We ran PBEsol on a neutral Ca vacancy in CaYNi2As2 in P-3m1 (24-atom cell, from the pure elements) and found that its formation energy is 3.84 eV. When P substituting for N in K3N in P63/mcm (25% P) is calculated with PBEsol, the density of states within about 0.4 eV of the Fermi level is 0.763 states/eV per atom. We ran r2SCAN+rVV10 on a neutral Fe-on-Pt antisite (next to 2 Fe and 10 Ni) in monoclinic FePt3Ni8 in P2/m (24 atoms per supercell, pure elements as reference) and found that its formation energy is 0.42 eV. We ran PBEsol on the (111) surface of Pd in Fm-3m (17.9 Å film) and found that its work function is 5.37 eV. When it is measured, the work function is 5.55 eV ((111) face). When a neutral Co vacancy (site 2 of 2) in tetragonal TiCo2Pt in P42/mmc (32 atoms/cell) is calculated with PBEsol, the density of states within about 0.4 eV of the Fermi level is 0.963 states/eV per atom, the spin polarisation near the Fermi level is -42.22 %, the net spin moment of the cell is 11.63 μB and the largest spin moment on one atom is 1.213 μB. We ran r²SCAN on a substitutional O impurity at the C site in tetragonal MgScZr2C in P4/mmm (site fraction 1/6) and found that its lattice constant a is 4.591 Å, its lattice constant c is 4.548 Å, its mean distance from the doped site to its 6 nearest neighbours is 2.300 Å and its change in volume per atom is -1.266 %. When Pd2AuZn in Fm-3m is calculated with r2SCAN+SOC, the density of states within about 0.2 eV of the Fermi level is 0.252 states/eV per atom and the mean Fermi velocity is 7.802 10⁵ m/s. When a (11-20) surface slab of MgYPt4Al2 (around 9 Å in thickness, indices relative to the ordered structure's axes, outermost Mg exchanged for Zn) is calculated with HSE06, the density of states within about 0.2 eV of the Fermi level is 0.348 states/eV per atom. When a neutral Hf vacancy in orthorhombic Hf2Pt2AlSb in Fdd2 (24 atoms/cell) is calculated with AM05, the largest spin moment on one atom is 0.001 μB. When monoclinic SrZn2Sn2(100) in P21/m (film thickness 18.7 Å) is calculated with PET-OMat-S (machine-learned potential), the surface energy is 0.48 J/m². When hexagonal Ca2Mg6Y in P6/mmm is calculated with PET-OMat-S (machine-learned potential), the shear modulus (Hill average) is 17.48 GPa, the Young's modulus (Hill average) is 43.82 GPa, the elastic constant C11 is 65.99 GPa, the elastic constant C12 is 19.09 GPa, the elastic constant C13 is 13.71 GPa and the elastic constant C33 is 46.72 GPa. We ran HSE06 on a substitutional Y impurity at the Nb site in AlB2-type niobium diboride (4.17% Y substitution) and found that its density of states within about 0.4 eV of the Fermi level is 0.265 states/eV per atom. When a neutral Cu interstitial in AsNbO4 in P-1 (36-atom cell) is calculated with r2SCAN+D3(BJ)-ATM, the net spin moment of the cell is 1 μB and the largest spin moment on one atom is 0.180 μB. When tetragonal palladium silicide in P4/nmm is calculated with PBEsol, the volume is 14.3 Å³ per atom. Measurements on Pd2Si (P-62m) find a volume of 13.94 Å³/atom (diffraction). When Ge substituting for Sb in Ga6As5Sb in P3m1 (1 in 4) is calculated with HSE06, the calculated widest gap near the Fermi level is 0.281 eV and the calculated gap between filled and empty levels is 0.000 eV. We ran r²SCAN on a neutral P vacancy (site 2 of 3) in rhombohedral Ga4P3Sb in R3m (32 atoms/cell) (remark: doubtful) and found that its net spin moment of the cell is 0.328 μB and its largest spin moment on one atom is 0.035 μB.